- Hf2Nb2Al3 in P6/mmm, hexagonal: SCAN formation energy -0.28 eV per atom
- Heusler ZrNi2Ga in Fm-3m, cubic: DFT-HSE06 volume 13.9 Å³ per atom; vs experiment: volume 14.21 Å³/atom (diffraction)
- ScMnFe3Co in R3m, rhombohedral: MACE-MPA-0 (machine-learned potential) volume 13.5 Å³ per atom
- ordered InP0.25As0.25Sb0.5 in Amm2, orthorhombic: DFT-r2SCAN (remark: without LO-TO splitting) highest zone-center phonon 280 cm⁻¹
- Hf2SnS3Se3 in P3m1, trigonal, +3% biaxial strain in the (0001) plane, other dimensions held: BEEF-vdW energy relative to the unstrained cell 18.05 meV/atom, mean in-plane stress, positive in tension 3.488 GPa
- Ag5AuCu2 in I4/mmm: HSE12s density of states within about 0.2 eV of the Fermi level 0.235 states/eV per atom
- zinc-blende InN, +2.4% biaxial strain in the (001) plane: DFT-r2SCAN density 6.739 g/cm³, mean distance to the nearest neighbour 2.178 Å, shortest distance from N to its first shell of neighbours 2.178 Å, longest distance from N to its first shell of neighbours 2.178 Å, strain normal to the (001) plane -3.381 %; vs experiment: unstrained InN (cubic, F-43m): density 6.97 g/cm³ (X-ray)
- ScSbO3 in C2/m: DFT-HSE06 volume 14.1 Å³ per atom
- SbRh3 in Pm-3m, cubic: PBEsol+SOC lowest optical phonon at the zone centre (negative if imaginary) 122.7 cm⁻¹
- Ga5AlP4Sb2 in Pmm2, orthorhombic, +1.5% biaxial strain in the (001) plane: MACE-MPA-0 (machine-learned potential) (remark: without LO-TO splitting) highest zone-center phonon 386 cm⁻¹
- K3MgCuBiO6 in C2: MS1 (remark: doubtful) hole mass (harmonic mean over directions) 6.247 m_e
- CoB in Cmcm, orthorhombic: DFT-r2SCAN density of states within about 0.2 eV of the Fermi level 0.323 states/eV per atom, mean Fermi velocity 3.318 10⁵ m/s
- AgBaIrH6 in F-43m, cubic: DFT-r2SCAN hole mass (harmonic mean over directions) 1.298 m_e
- V2CSn MAX phase in P63/mmc, hexagonal: DFT-PBEsol volume 13.1 Å³ per atom
- GeSe in Cmcm, orthorhombic, on the lattice of GeTe: DFT (LDA) density of states within about 0.2 eV of the Fermi level 0.166 states/eV per atom, mean Fermi velocity 4.318 10⁵ m/s
- Hf2Pd in I4/mmm, tetragonal: r²SCAN-L volume 19.4 Å³ per atom; vs experiment: volume 19.48 Å³/atom (diffraction)